| Formula | Space group | Case | Method | Remark | Result | lab value |
|---|---|---|---|---|---|---|
| V2SnSb | Pmmm | 1 + 1 superlattice | r²SCAN-L | doubtful: it includes the strain energy of another functional's geometry | energy of formation -0.09 eV per atom | - |
| CdAt2 | I-42d, tetragonal | - | r2SCAN | - | volume 46.5 Å³ per atom | - |
| MnCr | Pm-3m, cubic | 1:1 superlattice | BEEF-vdW | - | net moment 0.24 μB per atom | - |
| ordered LaZr0.5Ti0.5Si0.5Ge0.5 | P2221, orthorhombic | 1:1 superlattice | PBEsol | - | energy of formation -0.63 eV per atom | - |
| Ti2Cu5Ni5 | Pmma, orthorhombic | 2:2 superlattice | MACE-MPA-0 (machine-learned potential) | - | bulk modulus 162 GPa | - |
| L12 TiPd3 | Pm-3m, cubic | - | HSE06 | - | density of states within about 0.4 eV of the Fermi level 0.547 states/eV per atom | - |
| AgAlO2 | P63/mmc, hexagonal | - | HSE06 | - | volume 11.0 Å³ per atom | volume = 11.09 Å³/atom (diffraction) |
| Ti2RuIr | Fm-3m | - | vdW-DF2 | doubtful: it includes the strain energy of another functional's geometry | energy of formation -0.74 eV per atom | - |
| ordered HfZrCSe0.5S0.5 | P-6m2, hexagonal | 1:1 superlattice | HSE06 | - | energy of formation -1.44 eV per atom | - |
| Ni6SnSb | Fm-3m, cubic | 1:1 superlattice | vdW-DF3-opt1 | - | density of states within about 0.4 eV of the Fermi level 0.625 states/eV per atom | - |
| AgGaSeS | Pmm2, orthorhombic | 1:1 superlattice | optPBE-vdW | - | bulk modulus 54 GPa | - |
| HfTiFe4Al2 | P4/nmm | 2 + 2 superlattice | PBEsol | - | density 8.347 g/cm³; mean distance to the nearest neighbour 2.520 Å; lattice constant a 4.138 Å; lattice constant c 11.70 Å; mean distance from Ti to its 8 nearest neighbours 2.505 Å; mean distance from Hf to its 8 nearest neighbours 2.564 Å | - |
| rock-salt PbSe | Fm-3m | - | PBEsol | - | theoretical band gap 0.17 eV | band gap = 0.28 eV (300 K, direct) |
| HfZrN | P2/m, monoclinic | - | SevenNet-l3i5 (machine-learned potential) | - | shear modulus (Hill average) 60.25 GPa; Young's modulus (Hill average) 163.1 GPa; Poisson's ratio (Hill average) 0.354; longitudinal speed of sound in a polycrystal 5.192 km/s; transverse speed of sound in a polycrystal 2.470 km/s; elastic Debye temperature 328.9 K | - |
| ordered CsPbAs0.5P0.5 | R3m, rhombohedral | 2:2 superlattice | r2SCAN | - | hole mass (harmonic mean over directions) 0.465 m_e | - |
| Sr4Pt2AuZn | P-6m2, hexagonal | - | PET-OMat-S (machine-learned potential) | - | elastic constant C44 8.31 GPa; highest zone-centre vibration of the computed cell 156.3 cm⁻¹; Poisson's ratio (Hill average) 0.322; longitudinal speed of sound in a polycrystal 2.570 km/s; transverse speed of sound in a polycrystal 1.318 km/s; elastic Debye temperature 134.4 K | - |
| ordered Hf0.5Zr0.5CuSn0.5Si0.5P | Pmm2, orthorhombic | 1:1 superlattice | r2SCAN | - | energy of formation -0.60 eV per atom | - |
| Mg2TiNb2In | Amm2, orthorhombic | 1:1 superlattice | PBEsol | - | volume 18.7 Å³ per atom | - |
| V4MoWMnFe | Pm, monoclinic | 2:2 superlattice | PBEsol | - | energy of formation -0.15 eV per atom | - |
| ordered TiTa0.5Nb0.5Bi | P21/m, monoclinic | 2:2 superlattice | r2SCAN | - | density 11.06 g/cm³; mean distance to the nearest neighbour 2.899 Å; lattice constant a 7.219 Å; lattice constant b 3.611 Å; lattice constant c 9.072 Å; β of the conventional cell 90.01 ° | - |
| Cr2Ru5Rh5 | Pmmm, orthorhombic | 1:1 superlattice | LAK | - | density of states within about 0.4 eV of the Fermi level 1.092 states/eV per atom | - |
| Au2In2Sn | P3m1, trigonal | - | revTPSS | - | density of states within about 0.4 eV of the Fermi level 0.412 states/eV per atom | - |
| Hf4Ni | I4/mmm, tetragonal | - | vdW-DF-C09 | - | density of states within about 0.4 eV of the Fermi level 1.047 states/eV per atom | - |
| Pb3SnSeSTe2 | Cm, monoclinic | 1:1 superlattice | TM | - | mean electron mass 0.23 electron masses | - |
| Er2BiSe | R-3m, rhombohedral | - | PBEsol | - | energy of formation -1.42 eV per atom | - |
| PdPtSe4 | Pca21 | 2 + 2 superlattice | LDA | doubtful: it includes the strain energy of another functional's geometry | energy of formation -0.27 eV per atom | - |
| BaSrCoGe | Pm, monoclinic | 2:2 superlattice | HSE06 | - | density of states within about 0.4 eV of the Fermi level 0.812 states/eV per atom | - |
| Ni4CuAu | P-3m1, trigonal | 1:1 superlattice | r²SCAN+SOC | - | theoretical band gap 0.00 eV | - |
| VCrSnC | P-3m1 | - | PBEsol | - | net moment 0.29 μB per atom | - |
| TiZnGa | P63/mmc, hexagonal | - | PBEsol | - | bulk modulus 125 GPa | - |
| AgPN2 | I-42d, tetragonal | - | HSE06 | - | volume 10.9 Å³ per atom | - |
| ordered TiSe0.5S0.5 | P-3m1, trigonal | 2:2 superlattice | r2SCAN | - | density 5.375 g/cm³; mean distance to the nearest neighbour 2.521 Å; lattice constant a 3.348 Å; lattice constant c 13.16 Å; mean distance from Se to its 6 nearest neighbours 2.588 Å; mean distance from S to its 6 nearest neighbours 2.490 Å | - |